Simulation summary

indium antimonide (InSb), (110) surface slab, ~9 Å thick
functional: HSE06@PBE
ionization potential (IP): 4.8 eV

yttrium phosphate (YPO4), (100) surface slab, ~10 Å thick
functional: PBEsol
ionization potential (IP): 7.3 eV

hexagonal ordered Sn0.5Si0.5C(11-20) slab [#186], 8.4 Å thick
functional: PBE
ionization potential (IP): 4.7 eV

cotunnite-type calcium fluoride(010) slab, 5.3 Å thick
functional: HSE06@PBE
ionization potential (IP): 10.3 eV
measured: CaF2 (Fm-3m): ionisation energy = 11.96 eV (printed as work function, counted from valence band top)

delafossite silver indium oxide(11-20) slab [#166], 6.6 Å thick
functional: PBEsol
ionization potential (IP): 5.2 eV

cuprite copper(I) oxide(111) slab, 4.9 Å thick
functional: PBE+D3
ionization potential (IP): 5.2 eV
measured: ionisation energy = 5.78 eV ((111) face, 90 K, 6 eV laser photoemission)

sphalerite-type cadmium telluride(110) slab, 4.7 Å thick
functional: vdW-DF-C09
ionization potential (IP): 5.3 eV
measured: ionisation energy = 5.78 eV ((110) face)

t-hafnia(100) slab, 5.4 Å thick
functional: PW91
ionization potential (IP): 4.7 eV